## RhAl₃ (0001) in P6₃/mmc, 11.6 Å film
r2SCAN meta-GGA results
mean nearest-neighbour distance: 2.503 angstrom
vertical distance between the film's topmost and bottommost nuclei: 10.29 angstrom
shortest nearest-neighbor distance: 2.457 angstrom

## Cd2HgTe3, (010) film, about 14 Å thick ({110} on the underlying cubic axes), with Se for the outermost Te
DFT-LDA results
electron affinity: 4.84 eV

## CsK₂OCl in P4/mbm
DFT (PBEsol) results
remark: doubtful
direction-averaged optical dielectric constant: 3.084
long-wavelength index of refraction (isotropic average): 1.756

## Ru₅Sn₇ in I4mm, tin-site indium (site 3 of 3), 1 in 21
PET-OMAD-S (machine-learned potential) results
ΔE_sub: 0.46 eV

## BaMnO3 in R3m, neutral Mn vacancy (site 3 of 3), 30-atom cell
DFT (PBEsol) results
calculated max. energy gap near EF: 0.382 eV
calculated E_gap (HOMO-LUMO): 0.000 eV

## CoNi₅S₈ in F4̄3m, sulfur-site selenium (next to 4 Ni), 12.5% Se
r2SCAN meta-GGA results
lattice parameter a: 9.425 angstrom
average distance from the impurity site to the 4 nearest atoms: 2.337 angstrom
lattice volume change on a per-atom basis: 2.149 %

## HgIn₂Se₂Te₂ in C2, indium-site zinc (site 1 of 2), 1 in 10
PBEsol+D3 results
remark: doubtful: it includes the strain energy of another functional's geometry
ΔE_sub: 0.93 eV

## Cs₂NpBr₆ in Fm3̄m
DFT (PBEsol) results
lattice parameter a: 10.96 angstrom
experiment: a = 11.082 Å (diffraction)

## SmNi₂Si₂ in I4/mmm, neutral silicon on the nickel site, 25-atom cell, from the pure elements
HSE06 hybrid DFT results
remark: doubtful: it includes the strain energy of another functional's geometry
E_f: -0.46 eV

## HgZn₄Te₅ (112̄0) in R3m, 6.5 Å film
DFT (PBEsol) results
calculated direct gap Eg,dir: 1.469 eV

## Cd₂AlIn₃O₈ in R3̄m
r2SCAN meta-GGA results
effective mass of electrons: 0.23 m_e

## La₃SnO₂ in I4/mmm, oxygen-site phosphorus, 1 in 10
r2SCAN meta-GGA results
lattice parameter a: 4.881 angstrom
unit-cell parameter c: 12.48 angstrom
average distance from the impurity site to the 5 nearest atoms: 2.721 angstrom
lattice volume change on a per-atom basis: 4.333 %

## TaRh₆Pt₅ in Cmmm, neutral vacancy on the rhodium sublattice (next to 7 Pt, 4 Rh and 1 Ta), 36-atom cell
r2SCAN meta-GGA results
density of states within about 0.4 eV of the Fermi energy: 1.096 states/eV per atom

## TiMnSb in P4/nmm
GAM results
stiffness matrix element C33: 168.3 GPa
stiffness matrix element C44: 15.85 GPa
polycrystalline Poisson's ratio ν (Hill average): 0.294
polycrystalline longitudinal sound velocity: 4.488 km/s
shear sound speed (polycrystalline): 2.422 km/s
Debye temperature ΘD from the average sound velocity: 313.1 K

## Zr₃CN in R3m, zirconium-site titanium (next to 3 N), 1 in 21
MACE-MPA-0 (machine-learned potential) results
ΔE_sub: 0.27 eV

## V₂Se₃ in C2/m, neutral vacancy on the selenium sublattice (site 1 of 3), 30-atom cell
rVV10 results
density of states within about 0.4 eV of the Fermi energy: 0.610 states/eV per atom
degree of spin polarisation around EF: 1.29 %
total spin moment per cell: 0.118 μ_B
maximum local spin moment: 0.523 μ_B